DFT results

compound  symmetry  functional  result  lab value
Ba5SrSi2O10  Fmm2  GW (G0W0@r2SCAN)  calculated band gap 5.79 eV  -
orthorhombic Th₃BiSe₄Cl  Amm2, #38  HSEsol  formation energy with respect to competing phases 43 meV atom⁻¹  -
cubic NiLi₃H₆  Fm3̄m, #225  DFT-r2SCAN  H s component of N(E_F) 0.045 per eV per atom of any kind  -
tetragonal AgPmSb₂  P4/nmm, #129  r2SCAN+rVV10  atomic volume 25.1 A^3/atom  -
monoclinic TcO₅S  C2/c, #15  DFT-r2SCAN  calculated band gap 0.72 eV  -
monoclinic TaLaSrO₅  C2/m, #12  r2SCAN+rVV10  net magnetization 0.00 μ_B/atom  -
orthorhombic BeLiBN₂  Cmme, #67  r2SCAN+rVV10  E_f -1.10 eV/atom  -
anti-Ruddlesden-Popper Ba4Sb2O  I4/mmm  DFT-PBE  calculated E_g (direct) 0.67 eV  -
FeSO4  P42/mmc  r2SCAN+U  atomic volume 20.1 A^3/atom  FeSO4 (Pnma): volume = 11.81 Å³/atom (293 K, diffraction)
orthorhombic Ta₂PbCs₂O₇  Imm2, #44  DFT-r2SCAN  bulk modulus B_0 58 GPa  -
tetragonal MgLi₂SiSe₄  I4̄, #82  DFT-HSE06  net magnetization 0.00 μ_B/atom  -
cubic MgCeF₆  Fm3̄m, #225  DFT-r2SCAN  r2SCAN electronic dielectric constant 2.10  -